BaSnF6 (barium hexafluorostannate) in R-3, In_Sn, substitution level 1/4 by DFT-PBEsol -> lattice parameter a 6.225 angstrom, unit cell dimension c 15.87 angstrom, avg. dopant–NN distance (6 neighbors) 2.063 angstrom, relative change in volume per atom 1.149 %
1T-SnSe2 in P-3m1 by PBE+D3(BJ) -> lattice parameter a 3.847 angstrom, unit cell dimension c 5.977 angstrom [lab value: a = 3.811 Å (CdI2 type (C6))]
2H-MoS2 in P63/mmc, under +2.4% of biaxial strain in the (0001) plane by PBEsol0 -> calculated widest band gap in the vicinity of the Fermi level 1.839 eV, calculated E_LUMO − E_HOMO 1.839 eV
ordered Ga0.5Al0.5P in Cm, V_Al^× (site 3 of 3), 36-atom supercell, referenced to the pure elements by DFT-r2SCAN -> ΔEf 5.37 eV
Sr2SnS4 in Ama2, V_Sr^× (7-fold site), 28-atom supercell by MS2 -> calculated widest band gap in the vicinity of the Fermi level 2.028 eV, calculated E_LUMO − E_HOMO 2.028 eV
double perovskite Cs2AgSbCl6 in Fm-3m by DFT-PBE -> calculated widest band gap in the vicinity of the Fermi level 1.379 eV, calculated E_LUMO − E_HOMO 1.379 eV
RuIr2VO8 in Cmm2, neutral O vacancy (site 3 of 4), 24-atom cell by DFT-PBE -> DOS within ~0.4 eV of EF 0.591 states/eV per atom, near-EF spin polarization 13.80 %, total magnetic moment per cell 1.474 μ_B, largest local spin magnetic moment μ_spin 0.632 μ_B
InGaZnO4 (IGZO) in R3m, (11-20)-oriented surface, d_slab = 6.7 Å by r2SCAN+rVV10 -> surface energy per unit area 1.40 J/m2
bcc vanadium, Vac_V^×, 32-atom supercell by DFT-PBE -> average outward movement of the atoms coordinating the defect site -0.155 angstrom, displacement d_max of the most displaced host atom 0.155 angstrom
MgZnHg6SeSTe6 in R3m by MACE-MPA-0 (machine-learned potential) -> volume 33.6 Å3/atom
ordered TiSi0.5Ge0.5 in Pmmm, Si_Ti^× (site 2 of 2), 32-atom supercell, referenced to the pure elements by PET-OMat-S (machine-learned potential) -> ΔEf 1.65 eV
BaSeS in Cc by PET-OMat-S (machine-learned potential) -> volume 32.6 Å3/atom
In3AlP3Sb in Amm2 by DFT-PBE -> volume 27.1 Å3/atom
delafossite copper indium oxide, Cu_In^×, 28-atom supercell by DFT-r2SCAN -> total magnetic moment per cell 2 μ_B, largest local spin magnetic moment μ_spin 0.780 μ_B
ordered Mg0.75Zn0.25O in Pm-3m, V_Zn^×, 32-atom supercell, referenced to the pure elements by DFT-PBEsol -> ΔEf 3.90 eV
YSc3InN5 in Imm2, (010)-oriented surface, d_slab = 4.6 Å by DFT-r2SCAN (remark: doubtful: it includes the strain energy of another functional's geometry) -> surface energy per unit area 1.07 J/m2
TiNb2TaC4 in P2/m, Ti_Ta^×, 32-atom supercell by optB86b-vdW -> DOS within ~0.4 eV of EF 0.338 states/eV per atom
L10 CoPt in P4/mmm by PET-OMat-S (machine-learned potential) -> volume 13.4 Å3/atom [lab value: volume 13.34 Å³/atom (diffraction)]
Ba2ZrSnO6 in P4/mmm, neutral Ba interstitial, 30-atom cell by DFT-PBE -> displacement d_max of the most displaced host atom 0.620 angstrom
EuO in Fm-3m by DFT-PBEsol -> lattice parameter a 4.965 angstrom, density 9.115 g/cm3, mean nearest-neighbor separation 2.483 angstrom, min. internuclear distance 2.483 angstrom [lab value: a = 5.144 Å (298.15 K), density 8122 kg/m³ (B1 (NaCl))]
SrGaSiH in P3m1, (11-20) surface, 8.4 Å film by DFT-r2SCAN -> ionization energy 4.01 eV
HfMoCN in P3m1, (11-20) surface, 4.4 Å film by DFT-PBE -> DOS within ~0.2 eV of EF 0.729 states/eV per atom
IrCoGeSi in P21, (100) surface, 9.4 Å film by revPBE -> work function Φ 4.53 eV
xenotime-type scandium arsenate by DFT (LDA) -> formation enthalpy -2.49 eV per atom